Computed values

r²SCAN run on UNbC2 [R-3m] finished: E_form = -0.55 eV per atom
r²SCAN run on CaAg2Bi2 [P4/nmm] finished: E_form = -0.27 eV per atom
r2SCAN+U+rVV10 run on CuGa2(SeO3)4 [P21/c] finished: E_form = -1.22 eV per atom
r²SCAN run on Fe53As [R32] finished: E_form = 0.13 eV per atom
r2SCAN+rVV10 run on NbTe4 (niobium tetratelluride) [P4/ncc] finished: E_form = -0.39 eV per atom
r²SCAN run on Heusler Ni2HfAl [Fm-3m] finished: E_form = -0.64 eV per atom; vs experiment: formation enthalpy -232.8 kJ/mol, or -0.6032 eV/atom (high-temperature direct synthesis calorimetry)
HSEsol run on Cu8Mg4Ge4NTe15 [Cm] finished: E_form = -0.31 eV per atom
r²SCAN run on InTi3N2 [P63/mmc] finished: E_form = -1.45 eV per atom